DFT results

compound	space group	case	theory	remark	result	observed
orthorhombic nickel diselenide	-	-	r²SCAN+rVV10	-	mean atomic volume 18.4 Å³/atom	NiSe2 (Pa-3): volume 17.65 Å³/atom (diffraction)
ScBe₃AlC₃	R3m	-	r2SCAN meta-GGA	-	theoretical band gap 0.41 eV	-
LaScSe3	Pnma	-	r2SCAN meta-GGA	-	E_form -2.18 eV/atom	-
(1 0 1)-oriented BaHo₂NiO₅ surface	P4/mbm	NM calculation	r2SCAN meta-GGA	4f levels left out	ionization potential (IP) 3.77 eV	-
ClV⁺ in 3C-SiC with back C at (−2, −1.5, −1)% strain	-	-	VASP (HSE06)	-	spin-Hamiltonian parameter D 2700 MHz; E (ZFS) 578 MHz; isotropic ¹³C HFCC at C1 61.5 MHz; electron–nuclear dipolar coupling b for the ¹³C nucleus at C1 30.6 MHz	-
Na₄BaO₃	P-6m2	-	DFT (PBEsol)	-	theoretical Eg (direct) 1.42 eV	-
TiO₂ (titanium dioxide)	P4/nmm	-	r²SCAN+D4	-	E_form -3.08 eV/atom	TiO2 (phase not stated): formation enthalpy -944.7 kJ/mol (298 K)
BaBe₃O₄	P-62c	-	r²SCAN+rVV10	-	E_form -2.99 eV/atom	-
LiMgHfPd	F-43m	-	r2SCAN meta-GGA	-	E_form -0.31 eV/atom	-
InP on SiGe6Sn at +1% strain, cation first	-	-	DFT (PBEsol)	-	magnitude of the barrier strain 1.15 %	-
(0 0 1)-oriented TbOs₂Si₂ surface	I4/mmm	-	r2SCAN meta-GGA	-	surface energy σ 1.70 J m-2	-
Cs₂CaSnCl₆	Fm-3m	-	r²SCAN+rVV10	-	density ρ 3.25 g/cm^3; decomposition energy (negative if stable) 30 meV per atom; cohesive energy 3.69 eV/atom	-
scheelite-type PbWO4	I41/a	-	r2SCAN meta-GGA	-	E_form -2.08 eV/atom	formation enthalpy -1122 kJ/mol (298 K)
NaCaAs	P4/nmm	-	r²SCAN+rVV10	-	density ρ 2.58 g/cm^3; cohesive energy 3.05 eV/atom	-
Mg2Cu2ZnGe	C2/m	(20-1) surface	RPBE	relaxed again to a volume 8% larger than its try's	RPBE adsorption energy of H 0.19 eV; RPBE-calculated adsorption energy E_ads for CH₃ 0.98 eV; RPBE adsorption energy of H relative to that of CH₃ -0.79 eV	-
Ca₃In₂O₆	C2	-	r2SCAN meta-GGA	-	magnetic moment per atom 0.00 Bohr magnetons per atom	-